crystal; symmetry; system; functional; remark; result; experiment
SrIr2In9; No. 191; under biaxial strain of +2.4% in the (11-20) plane; DFT-PBEsol; -; atomic volume 24.6 A^3/atom; -
Ga5P2AsSb2; I-4m2; -; DFT-PBEsol; -; atomic volume 23.8 A^3/atom; -
Mn3GeTe4; No. 121; at the lattice parameters of Cu3GeTe4; DFT-PBEsol; -; "average DOS within approximately ±0.2 eV of the Fermi level 0.833 states/eV per atom; spin polarization near the Fermi level -66.01 %; maximum site-projected spin moment 3.757 Bohr magnetons"; -
InGa2Se4; No. 111; +2.4% biaxial (100) strain at constant perpendicular cell length; DFT-HSE06; -; average DOS within approximately ±0.2 eV of the Fermi level 0.274 states/eV per atom; -
Mo2W2PdPt7; No. 25; +1.5% biaxial (001) strain at constant perpendicular cell length; DFT-r2SCAN; -; "mean nearest-neighbour distance 2.740 angstrom; distance from platinum to the closest atom in its first coordination shell 2.710 angstrom; maximum first-shell Pt–neighbour separation r_max 2.854 angstrom"; -
Ba4ZrTaRu2O12; No. 166; under biaxial strain of +1% in the (0001) plane; DFT-r2SCAN; -; lattice strain perpendicular to the (0001) planes -0.695 %; -
YNiS3; No. 62; under biaxial strain of -1% in the (001) plane; DFT-PBEsol; -; "average DOS within approximately ±0.4 eV of the Fermi level 0.480 states/eV per atom; elastic strain energy 0.633 meV per atom; direction-averaged in-plane stress σ_ip (positive for tension) -0.415 GPa"; -
WIr2Co; No. 139; parallel spins; DFT-PBEsol; -; atomic volume 13.6 A^3/atom; -
Au4In3Sn3; No. 13; -; DFT-HSE06; -; computed E_g 0.00 eV; -
GaAsAl4N2P4; No. 8; -; PET-OMAD-S (machine-learned potential); -; lowest ω_opt(Γ) (< 0 if imaginary) 84.63 cm^-1; -
C46H54Si2; P-1; -; PET-MAD-S 1.6+D3(BJ) (machine-learned potential); without LO-TO splitting; ω_max(Γ) 3210 cm^-1; -
TiTaCo2Al4; No. 25; -; PET-OMat-S (machine-learned potential); -; atomic volume 14.3 A^3/atom; -
Hf4Rh4Sb3As; No. 215; -; DFT-PBEsol; -; lowest ω_opt(Γ) (< 0 if imaginary) 104.7 cm^-1; -
Zr3Ru; No. 223; -; DFT-PBEsol; -; average DOS within approximately ±0.2 eV of the Fermi level 1.450 states/eV per atom; -
SnTe2; P63/mmc; -; rVV10; doubtful; "average DOS within approximately ±0.2 eV of the Fermi level 0.501 states/eV per atom; E − E_pyrite 94.69 meV per atom"; -
CO2; No. 15; external pressure of 1.5 GPa; HSE06+D3(BJ); -; computed min. direct gap 8.417 eV; -
MgZrRhIn; No. 216; -; SevenNet-0 (machine-learned potential); -; formation energy from the elements -0.41 eV/atom; -
BaSrCo4O8; P-3; +1.5% uniaxial strain along [0001]; PBEsol+SOC; -; "maximum site-projected spin moment 2.078 Bohr magnetons; maximum on-site orbital magnetic moment (absolute value) 0.093 Bohr magnetons"; -
RbKC2O2; No. 63; +3% [010] uniaxial strain, lateral dimensions fixed; DFT-HSE06; -; "mean nearest-neighbour distance 1.779 angstrom; distance from oxygen to the closest atom in its first coordination shell 1.300 angstrom; maximum first-shell O–neighbour separation r_max 1.303 angstrom"; -
Pb3GeS2Se2; No. 65; -; TASK; -; computed E_g 0.97 eV; -
RbCl; No. 160; -; DFT-HSE06; -; atomic volume 36.9 A^3/atom; RbCl (Fm-3m): volume 35.60 Å³/atom (diffraction)
GeSe; No. 186; -; r2SCAN+rVV10; -; formation energy from the elements -0.01 eV/atom; GeSe (Pnma): formation enthalpy -50.3 kJ/mol (298.15 K)
Sn2Ge3Se2Te3; No. 44; -; DFT-r2SCAN; doubtful; maximum first-shell Ge–neighbour separation r_max 3.565 angstrom; -
VAsSiO; No. 51; -; DFT-r2SCAN; -; total magnetic moment per atom 0.52 μB per atom; -